First-principles data

At the r2SCAN+rVV10 level, the (0001) facet of NaCuTe (sodium copper telluride) [P6₃/mmc, #194] (remark: may be polar) shows a γ_surf of 0.8 J/m².
According to DFT (LDA), the Ti-Cu-Sn compound Ti₅CuSn₃ [P6₃/mcm, #193] has a magnetic moment per atom of 0.0 Bohr magnetons per atom.
At the DFT-r2SCAN level, the Pd-Mn-Sn compound Pd₂MnSn [Fm-3m, #225] shows a max. atomic moment of 4.21 Bohr magnetons, a magnetization of 0.78 T and a magnitude of the spin polarization at the Fermi level of 10 %. Experimentally, it has an ordered moment of 4.2 μB (for Mn) and a saturation moment per atom of 1.058 μB (saturation magnetisation).
At the DFT-r2SCAN level, Rh₃P₂ (rhodium phosphide) [P-4m2, #115] shows a mean atomic volume of 14 Å^3/atom.
At the r2SCAN (Freysoldt) level, vacancy on a fourfold site neighboring Y in HfO₂ for Δμ(O) = −4.5 eV shows a thermal ionization energy of the first trapped electron of 2.03 eV, a vertical excitation energy of the first trapped electron to the conduction band edge of 3.08 eV and a correlation energy U of the defect center of 0.662 eV.
According to DFT-r2SCAN, the Ba-Pa-Rh-Ir compound BaPaRhIr [Pmmn, #59] has a mean atomic volume of 27 Å^3/atom.
According to RPBE, the (201) facet of La-Mg-Cu compound La₂MgCu₂ [P4/mbm, #127] has a RPBE-calculated nitrogen adsorption energy ΔE_N* of -1.53 eV.
At the PBEsol level, SiC: 4H-SiC with 3 H added and 1 Si removed, in charge state +1, structure 216d56 shows an E_rel (start = 0) of -9.35 eV.